Computed values

Sc2Hf2CuAg3 (I4mm); PBE (remark: doubtful: it includes the strain energy of another functional's geometry); E_mix (ref. ScHfCu2 and ScHfAg2, both P4/mmm): 13.15 meV per atom
orthorhombic Ag2Se (Cmcm); HSE06@PBE; theoretical min. direct gap: 1.288 eV [lab value: Ag2Se (P212121): band gap 0.07 eV (approximate)]
Ba2Mg (I4/mcm), (101) surface, 11.2 Å film; PBEsol; surface formation energy: 0.4 J m⁻²
MnP-type PdGe(010) surface (Pnma), 7.1 Å film; r²SCAN+rVV10; E_vac − EF: 4.6 eV
TiPdSi2 (Pmc21), (010) surface, 9.5 Å film; PBEsol; E_vac − EF: 4.7 eV
rhombohedral Cd2La3Ca3 (R-3m); SevenNet-l3i5 (machine-learned potential); volume: 33 Å^3/atom
Ge2MnTe4 (R3m), sheet, 1 layer; rev-vdW-DF2; E_vac − EF: 4.9 eV
L10 FeNi(101) surface, 6.1 Å film; EAM (force field); surface formation energy: 1.8 J m⁻²
tetragonal AuPd6Mg (P4/mmm), Ag_{Pd} defect (next to 4 Au and 8 Pd), 1 in 24; PBEsol; a-axis lattice constant: 3.917 Å; c: 7.852 Å; average distance from the dopant site to its 12 nearest neighbors: 2.794 Å; relative variation of the volume per atom: 0.462 %
rhombohedral ZnO (R3m), V_{Zn}⁰ defect, under +1% of biaxial strain in the (111) plane, 32-atom cell; PBE (remark: doubtful: the moment doesn't fit the electron count, so bands are partly filled on this k-mesh); total spin magnetic moment of the cell: 1.59 Bohr magnetons; largest atomic spin magnetic moment: 0.198 Bohr magnetons
cubic VTl3S4 (I-43m); TPSS (remark: doubtful: it includes the strain energy of another functional's geometry); heat of formation: -0.6 eV per atom
Y3Sc3FeSb2 (Amm2); AM05 (remark: doubtful: it includes the strain energy of another functional's geometry); heat of formation: -0.6 eV per atom
hexagonal Y2OTe2(11-20) surface (P-6m2), 6.0 Å film; r2SCAN (remark: doubtful: it includes the strain energy of another functional's geometry); surface formation energy: 0.5 J m⁻²
Sr2TiSnO6 (I4/m), (100) surface, 8.5 Å film; PBE; average nearest-neighbor distance ⟨dNN⟩: 2.053 Å; film thickness (nucleus to nucleus): 7.890 Å; minimum nearest-neighbour distance: 1.760 Å
Nb (Im-3m), (111) surface, 6.7 Å film; PBEsol; E_vac − EF: 3.7 eV [lab value: work function 4.36 eV (bcc, single crystal, (111) face)]
alpha-Al2O3 (R-3c), V_{Al}⁰ defect, 40-atom cell; LDA; total spin magnetic moment of the cell: 3 Bohr magnetons; largest atomic spin magnetic moment: 0.352 Bohr magnetons
hexagonal V3Nb2TaN6 (P-6m2), C_{N} defect (next to 3 Nb and 3 Ta), 5.56% C; PBE; a-axis lattice constant: 2.872 Å; c: 16.60 Å; average distance from the dopant site to its 6 nearest neighbors: 2.207 Å; relative variation of the volume per atom: 0.279 %
rocksalt CaSe; LDA (VWN); theoretical max. energy gap near EF: 1.913 eV; theoretical gap between the highest occupied and lowest unoccupied levels: 1.913 eV [lab value: band gap 3.85 eV (NaCl type, single crystal, 2 K, indirect, X conduction band to Γ valence band)]
monoclinic ordered LiTa0.5Nb0.5O3 (C2); PBE (remark: doubtful: it includes the strain energy of another functional's geometry); heat of formation: -2.6 eV per atom
trigonal NbTa2N3 (P3), V_{Nb}⁰ defect (6-fold site), 36-atom cell; r2SCAN; mean density of states in a window of roughly ±0.4 eV centred on EF: 0.191 states/eV per atom
Ta3N5 (Cmcm), (001) surface, 10.2 Å film; WC; ionization energy: 4.6 eV [lab value: Ta3N5 (orthorhombic, Cmcm): ionisation energy 6.2 eV (nanostructure, UPS)]
trigonal ordered W0.5Mo0.5S1.5Te0.5 (P3m1), Cl_{S} defect (site 1 of 3), 8.33% Cl; PBE+D3(BJ); a-axis lattice constant: 3.232 Å; c: 12.48 Å; average distance from the dopant site to its 3 nearest neighbors: 2.523 Å; relative variation of the volume per atom: 0.089 %
rutile GeO2 (P42/mnm), (100) surface, 6.6 Å film; LDA (remark: doubtful: it includes the strain energy of another functional's geometry); surface formation energy: 1.4 J m⁻²
ordered Sb2Se2.5S0.5, 2D slab; PBE; theoretical Eg: 0.8 eV